First-principles data

When Co7Ni in P-6m2, No. 187 is calculated with r²SCAN, the atomic volume is 10.6 A^3/atom.
When Ca5Pt3 in P63/mcm, No. 193 is calculated with r²SCAN, the atomic volume is 24.9 A^3/atom.
When Li2CO3·H2O in P21/c, No. 14 is calculated with r2SCAN+rVV10, the atomic volume is 8.3 A^3/atom.
When V2O3(SO4)2 in R32, No. 155 is calculated with r2SCAN+rVV10, the atomic volume is 11.5 A^3/atom. Measurements on V2O3(SO4)2 (P21/c) find a volume of 13.47 Å³/atom (diffraction).
We ran LAK on CaMg3Be4Si8P16 in P1, No. 1 and found that its atomic volume is 19.4 A^3/atom.
When Ta17Se4S3 in P4mm is calculated with r²SCAN, the atomic volume is 18.2 A^3/atom.
We ran r2SCAN+rVV10 on CsBa4Si5 in Cmcm, No. 63 and found that its atomic volume is 35.6 A^3/atom.
We ran r²SCAN on Co3NiAlSi3 in R3, No. 146 and found that its atomic volume is 10.9 A^3/atom.
We ran r2SCAN+U on MgNiMn3O8 in R-3m and found that its atomic volume is 10.8 A^3/atom.
When SiC in P-3m1 is calculated with r²SCAN, the atomic volume is 10.7 A^3/atom. Experiment gives SiC (24-layer polytype, R3m) a volume of 10.37 Å³/atom (diffraction).
When Be2SnSiAs4 in P21 is calculated with r²SCAN, the atomic volume is 20.6 A^3/atom.
We ran r²SCAN on Cu2Mo4O13 in P2/c, No. 13 and found that its atomic volume is 14.5 A^3/atom.